rev-vdW-DF2 run on rhombohedral chromium trichloride, neutral Cl-site vacancy, simulation box of 32 atoms (remark: doubtful) finished: calculated largest eigenvalue gap in the neighborhood of the Fermi level = 0.508 eV; vs measured: undoped CrCl3 (R-3): optical gap 1.76 eV (single crystal, low-temperature absorbance)